Task: estimate the r2SCAN result for HfTa2Nb5 in P4/mmm.
Answer: lowest principal value of ρe-ph at room temperature from the r2SCAN functional 38.17 uOhm cm, resistivity anisotropy ρ_max/ρ_min (r2SCAN) 1.71, r2SCAN electron-phonon resistivity at 77 K in the Ziman approximation 8.65 uOhm cm, r2SCAN relative temperature coefficient of the electron-phonon resistivity, d(ln ρ)/dT, at room temperature 0.348 % per K, Drude mean free time of electrons at room temperature from the r2SCAN functional 2.3 fs and ħω_p (r²SCAN) 6.88 eV

Task: estimate the r2SCAN result for CaMg2 in P63/mmc.
Answer: lowest principal value of ρe-ph at room temperature from the r2SCAN functional 11.28 uOhm cm, resistivity anisotropy ρ_max/ρ_min (r2SCAN) 1.12, r2SCAN electron-phonon resistivity at 77 K in the Ziman approximation 1.70 uOhm cm, r2SCAN relative temperature coefficient of the electron-phonon resistivity, d(ln ρ)/dT, at room temperature 0.367 % per K, Drude mean free time of electrons at room temperature from the r2SCAN functional 22.4 fs and ħω_p (r²SCAN) 4.24 eV

Q: What does r2SCAN give for Ti2BeB3 in Imm2?
A: The lowest principal value of ρe-ph at room temperature from the r2SCAN functional is 8.78 uOhm cm, the resistivity anisotropy ρ_max/ρ_min (r2SCAN) is 1.09, the electron-phonon resistivity at 77 K in the Ziman approximation is 0.31 uOhm cm, the r2SCAN relative temperature coefficient of the electron-phonon resistivity, d(ln ρ)/dT, at room temperature is 0.526 % per K, the Drude mean free time of electrons at room temperature from the r2SCAN functional is 21.4 fs and the ħω_p (r²SCAN) is 4.97 eV.

Task: estimate the r2SCAN result for Ti5HgB8 in P-6m2.
Answer: lowest principal value of ρe-ph at room temperature from the r2SCAN functional 8.07 uOhm cm, resistivity anisotropy ρ_max/ρ_min (r2SCAN) 6.85, r2SCAN electron-phonon resistivity at 77 K in the Ziman approximation 1.17 uOhm cm, r2SCAN relative temperature coefficient of the electron-phonon resistivity, d(ln ρ)/dT, at room temperature 0.433 % per K, Drude mean free time of electrons at room temperature from the r2SCAN functional 37.7 fs and ħω_p (r²SCAN) 3.39 eV

Q: What does r2SCAN give for PdCu5Zn6 in P-3m1?
A: The lowest principal value of ρe-ph at room temperature from the r2SCAN functional is 5.74 uOhm cm, the resistivity anisotropy ρ_max/ρ_min (r2SCAN) is 1.18, the r2SCAN electron-phonon resistivity at 77 K in the Ziman approximation is 1.20 uOhm cm, the r2SCAN relative temperature coefficient of the electron-phonon resistivity, d(ln ρ)/dT, at room temperature is 0.348 % per K, the Drude relaxation time at room temperature is 10.4 fs and the ħω_p (r²SCAN) is 8.81 eV.

Q: What does r2SCAN give for Ca3N in P-3m1?
A: The lowest principal value of ρe-ph at room temperature from the r2SCAN functional is 5.77 uOhm cm, the resistivity anisotropy ρ_max/ρ_min (r2SCAN) is 53.78, the r2SCAN electron-phonon resistivity at 77 K in the Ziman approximation is 1.17 uOhm cm, the r2SCAN relative temperature coefficient of the electron-phonon resistivity, d(ln ρ)/dT, at room temperature is 0.379 % per K, the Drude mean free time of electrons at room temperature from the r2SCAN functional is 80.9 fs and the ħω_p (r²SCAN) is 2.66 eV.

Q: What does r2SCAN give for ordered NaBa0.5Ca0.5Ta2O6 in Immm?
A: The lowest principal value of ρe-ph at room temperature from the r2SCAN functional is 18.07 uOhm cm, the resistivity anisotropy ρ_max/ρ_min (r2SCAN) is 1.14, the r2SCAN electron-phonon resistivity at 77 K in the Ziman approximation is 1.56 uOhm cm, the r2SCAN relative temperature coefficient of the electron-phonon resistivity, d(ln ρ)/dT, at room temperature is 0.471 % per K, the Drude mean free time of electrons at room temperature from the r2SCAN functional is 19.3 fs and the ħω_p (r²SCAN) is 3.64 eV.

Task: estimate the r2SCAN result for ScZrCN in R3m.
Answer: lowest principal value of ρe-ph at room temperature from the r2SCAN functional 44.39 uOhm cm, resistivity anisotropy ρ_max/ρ_min (r2SCAN) 1.01, r2SCAN electron-phonon resistivity at 77 K in the Ziman approximation 2.20 uOhm cm, phonon-limited TCR at room temperature 0.481 % per K, Drude mean free time of electrons at room temperature from the r2SCAN functional 23.0 fs and ħω_p (r²SCAN) 2.19 eV

Q: What does r2SCAN give for CaAg6 in I4/mmm?
A: The lowest principal value of ρe-ph at room temperature from the r2SCAN functional is 5.87 uOhm cm, the resistivity anisotropy ρ_max/ρ_min (r2SCAN) is 1.37, the r2SCAN electron-phonon resistivity at 77 K in the Ziman approximation is 1.32 uOhm cm, the r2SCAN relative temperature coefficient of the electron-phonon resistivity, d(ln ρ)/dT, at room temperature is 0.345 % per K, the Drude mean free time of electrons at room temperature from the r2SCAN functional is 19.0 fs and the ħω_p (r²SCAN) is 6.32 eV.

Task: estimate the r2SCAN result for Sc3CuAl7Ge in Pmmm.
Answer: lowest principal value of ρe-ph at room temperature from the r2SCAN functional 10.78 uOhm cm, resistivity anisotropy ρ_max/ρ_min (r2SCAN) 1.31, r2SCAN electron-phonon resistivity at 77 K in the Ziman approximation 1.45 uOhm cm, r2SCAN relative temperature coefficient of the electron-phonon resistivity, d(ln ρ)/dT, at room temperature 0.387 % per K, Drude mean free time of electrons at room temperature from the r2SCAN functional 15.3 fs and ħω_p (r²SCAN) 5.13 eV

Q: What does r2SCAN give for ScNiZnSn in F-43m?
A: The lowest principal value of ρe-ph at room temperature from the r2SCAN functional is 33.30 uOhm cm, the resistivity anisotropy ρ_max/ρ_min (r2SCAN) is 1.00, the r2SCAN electron-phonon resistivity at 77 K in the Ziman approximation is 7.14 uOhm cm, the r2SCAN relative temperature coefficient of the electron-phonon resistivity, d(ln ρ)/dT, at room temperature is 0.344 % per K, the Drude mean free time of electrons at room temperature from the r2SCAN functional is 5.2 fs and the ħω_p (r²SCAN) is 5.33 eV.

Q: What does r2SCAN give for Ta9W in Cmmm?
A: The lowest principal value of ρe-ph at room temperature from the r2SCAN functional is 14.53 uOhm cm, the resistivity anisotropy ρ_max/ρ_min (r2SCAN) is 1.65, the r2SCAN electron-phonon resistivity at 77 K in the Ziman approximation is 3.34 uOhm cm, the r2SCAN relative temperature coefficient of the electron-phonon resistivity, d(ln ρ)/dT, at room temperature is 0.350 % per K, the Drude mean free time of electrons at room temperature from the r2SCAN functional is 4.8 fs and the ħω_p (r²SCAN) is 7.53 eV.

Q: What does r2SCAN give for Dy2IrAg in Fm-3m?
A: The lowest principal value of ρe-ph at room temperature from the r2SCAN functional is 14.80 uOhm cm, the resistivity anisotropy ρ_max/ρ_min (r2SCAN) is 1.00, the r2SCAN electron-phonon resistivity at 77 K in the Ziman approximation is 3.17 uOhm cm, the r2SCAN relative temperature coefficient of the electron-phonon resistivity, d(ln ρ)/dT, at room temperature is 0.343 % per K, the Drude mean free time of electrons at room temperature from the r2SCAN functional is 13.0 fs and the ħω_p (r²SCAN) is 5.05 eV.

Q: What does r2SCAN give for AuCu3-type YSn3 in Pm-3m?
A: The lowest principal value of ρe-ph at room temperature from the r2SCAN functional is 27.58 uOhm cm, the resistivity anisotropy ρ_max/ρ_min (r2SCAN) is 1.00, the r2SCAN electron-phonon resistivity at 77 K in the Ziman approximation is 6.29 uOhm cm, the r2SCAN relative temperature coefficient of the electron-phonon resistivity, d(ln ρ)/dT, at room temperature is 0.339 % per K, the Drude mean free time of electrons at room temperature from the r2SCAN functional is 3.0 fs and the ħω_p (r²SCAN) is 7.71 eV.

Task: estimate the r2SCAN result for YCuSi2 in Cmcm.
Answer: lowest principal value of ρe-ph at room temperature from the r2SCAN functional 17.24 uOhm cm, resistivity anisotropy ρ_max/ρ_min (r2SCAN) 1.30, r2SCAN electron-phonon resistivity at 77 K in the Ziman approximation 2.49 uOhm cm, r2SCAN relative temperature coefficient of the electron-phonon resistivity, d(ln ρ)/dT, at room temperature 0.390 % per K, Drude mean free time of electrons at room temperature from the r2SCAN functional 17.2 fs and ħω_p (r²SCAN) 3.78 eV

Task: estimate the r2SCAN result for Li2PtAg2 in R-3m.
Answer: lowest principal value of ρe-ph at room temperature from the r2SCAN functional 2.90 uOhm cm, resistivity anisotropy ρ_max/ρ_min (r2SCAN) 6.53, r2SCAN electron-phonon resistivity at 77 K in the Ziman approximation 0.73 uOhm cm, r2SCAN relative temperature coefficient of the electron-phonon resistivity, d(ln ρ)/dT, at room temperature 0.363 % per K, Drude relaxation time at room temperature 23.9 fs and ħω_p (r²SCAN) 7.13 eV

Task: estimate the r2SCAN result for Dy2MgPd2 in P4/mbm.
Answer: lowest principal value of ρe-ph at room temperature from the r2SCAN functional 31.39 uOhm cm, resistivity anisotropy ρ_max/ρ_min (r2SCAN) 1.75, r2SCAN electron-phonon resistivity at 77 K in the Ziman approximation 7.59 uOhm cm, r2SCAN relative temperature coefficient of the electron-phonon resistivity, d(ln ρ)/dT, at room temperature 0.345 % per K, Drude relaxation time at room temperature 8.5 fs and ħω_p (r²SCAN) 3.95 eV

Q: What does r2SCAN give for HfZr2O in Pnna?
A: The lowest principal value of ρe-ph at room temperature from the r2SCAN functional is 21.39 uOhm cm.

Q: What does r2SCAN give for Y5RhAu9 in I4mm?
A: The lowest principal value of ρe-ph at room temperature from the r2SCAN functional is 21.09 uOhm cm, the resistivity anisotropy ρ_max/ρ_min (r2SCAN) is 2.70, the r2SCAN electron-phonon resistivity at 77 K in the Ziman approximation is 5.58 uOhm cm, the r2SCAN relative temperature coefficient of the electron-phonon resistivity, d(ln ρ)/dT, at room temperature is 0.345 % per K, the Drude mean free time of electrons at room temperature from the r2SCAN functional is 18.4 fs and the ħω_p (r²SCAN) is 3.16 eV.

Task: estimate the r2SCAN result for DyCu2In in Fm-3m.
Answer: lowest principal value of ρe-ph at room temperature from the r2SCAN functional 16.46 uOhm cm, resistivity anisotropy ρ_max/ρ_min (r2SCAN) 1.00, r2SCAN electron-phonon resistivity at 77 K in the Ziman approximation 3.31 uOhm cm, r2SCAN relative temperature coefficient of the electron-phonon resistivity, d(ln ρ)/dT, at room temperature 0.346 % per K, Drude mean free time of electrons at room temperature from the r2SCAN functional 11.7 fs and ħω_p (r²SCAN) 5.04 eV

Task: estimate the r2SCAN result for LaN2 in C2/c.
Answer: lowest principal value of ρe-ph at room temperature from the r2SCAN functional 17.72 uOhm cm, resistivity anisotropy ρ_max/ρ_min (r2SCAN) 3.92, r2SCAN electron-phonon resistivity at 77 K in the Ziman approximation 3.40 uOhm cm, phonon-limited TCR at room temperature 0.393 % per K, Drude mean free time of electrons at room temperature from the r2SCAN functional 8.2 fs and ħω_p (r²SCAN) 4.96 eV

Q: What does r2SCAN give for ZrN in P6_3/mmc?
A: The lowest principal value of ρe-ph at room temperature from the r2SCAN functional is 18.28 uOhm cm, the resistivity anisotropy ρ_max/ρ_min (r2SCAN) is 2.56, the r2SCAN electron-phonon resistivity at 77 K in the Ziman approximation is 2.08 uOhm cm, the r2SCAN relative temperature coefficient of the electron-phonon resistivity, d(ln ρ)/dT, at room temperature is 0.459 % per K, the Drude mean free time of electrons at room temperature from the r2SCAN functional is 29.4 fs and the ħω_p (r²SCAN) is 2.33 eV.
Measurements on ZrN (Fm-3m) find a plasma energy of 7.35 eV (film, 295 K, Drude-Lorentz fit to published optical spectra).

Task: estimate the r2SCAN result for Dy5Ga2Sn9 in Immm.
Answer: lowest principal value of ρe-ph at room temperature from the r2SCAN functional 25.48 uOhm cm

Q: What does r2SCAN give for LiPdGa2 in Fm-3m?
A: The lowest principal value of ρe-ph at room temperature from the r2SCAN functional is 10.69 uOhm cm, the resistivity anisotropy ρ_max/ρ_min (r2SCAN) is 1.00, the r2SCAN electron-phonon resistivity at 77 K in the Ziman approximation is 2.06 uOhm cm, the r2SCAN relative temperature coefficient of the electron-phonon resistivity, d(ln ρ)/dT, at room temperature is 0.353 % per K, the Drude mean free time of electrons at room temperature from the r2SCAN functional is 8.7 fs and the ħω_p (r²SCAN) is 7.24 eV.